Computed values

| formula | symmetry | case | theory | volume [Å³/atom] | lab value |
|---|---|---|---|---|---|
| CdGeO3 | R-3c | - | PBEsol+D3 | 10.3 | CdGeO3 (C2/c): volume = 12.98 Å³/atom (diffraction) |
| HfSiO4 | F-43m | -2.4% uniaxial strain along [110] | r2SCAN | 22.8 | unstrained HfSiO4 (I41/amd): volume = 10.73 Å³/atom (diffraction) |
| Nb4Ir3Pt | P2/m | at 2.5 GPa | PET-MAD-S 1.6 (machine-learned potential) | 15.9 | - |
| Ga2NSb | P3m1 | at 10 GPa | r2SCAN | 16.7 | - |
| TiNb11 | Immm | at 8 GPa | PBEsol | 16.7 | - |
| Mo2Cu3Ni3 | P-6m2 | - | r2SCAN | 12.1 | - |
| MnFeCo2Ni4 | Pmm2 | biaxial ε_∥ = -3%, (001) plane | r2SCAN | 10.9 | - |
| scheelite-type YVO4 | I41/a | biaxial ε_∥ = +1.2%, (100) plane | HSE06 | 11.9 | unstrained YVO4 (I41/amd): volume = 13.28 Å³/atom (diffraction) |